Computed values

## Lu₂PSe [P6₃/mmc]
r2SCAN+rVV10 results
bulk modulus: 95 GPa

## iron cobalt silicide (Fe₃CoSi₄) [P3]
r²SCAN results
largest atomic moment: 1.78 μB
magnetisation: 0.42 T
size of the spin polarisation at Fermi level: 50 %
lead of parallel spins over the best other order: 12 meV per magnetic atom

## LiCaN [Pna21]
r²SCAN results
density: 2.41 g/cm³
energy above competing phases: 39 meV/atom
cohesive energy: 3.56 eV/atom

## palladium thallium arsenide (Pd₅TlAs) [P4/mmm]
r2SCAN+rVV10 results
density: 11.70 g/cm³
energy above competing phases: 107 meV/atom
cohesive energy: 4.23 eV/atom
states at Fermi level: 0.23 per eV per atom

## Lu₃AsSeS [Imm2]
r²SCAN results
formation energy: -1.88 eV per atom

## Sr2AuTe [R-3m]
r2SCAN+rVV10 results
density: 6.01 g/cm³
energy above competing phases: 150 meV/atom
cohesive energy: 3.81 eV/atom
states at Fermi level: 0.50 per eV per atom

## cobalt aluminum silicide (Co₂Al₂Si) [P-3m1], (10-10) face, without spin polarization
r²SCAN results
surface energy: 2.16 J/m²

## GdAl2 [Fd-3m]
r²SCAN results
largest atomic moment: 7.33 μB
magnetisation: 1.44 T
size of the spin polarisation at Fermi level: 11 %
lead of parallel spins over the best other order: 23 meV per magnetic atom
measured: saturation moment per atom 2.277 μB (pendulum magnetometer)

## ordered CuMgHg₁.₅Cd₀.₅GaTe₅ [C2]
r2SCAN+rVV10 results
magnetic moment: 0.00 μB per atom

## yttrium oxytelluride [I4/mmm]
r²SCAN results
electronic permittivity: 6.30
lowest optical vibration at Γ: 66 cm⁻¹
highest vibration at Γ, with the longitudinal shift: 565 cm⁻¹

## Ti₃MnCo₄Sn₃Sb [P-43m], double counting: fixed, bands: r2scan, kelvin: 600
r2SCAN+DMFT at 600 K with a fixed double counting, paramagnetic, with an assumed rate for phonons results
remark: with mostly assumed scattering
resistivity at 600 K by DMFT: 343 μΩ cm
Seebeck coefficient at 600 K by DMFT: 50 μV/K

## Pa-U-Ti compound PaUTi [P-6m2]
r²SCAN results
volume: 19.9 Å³ per atom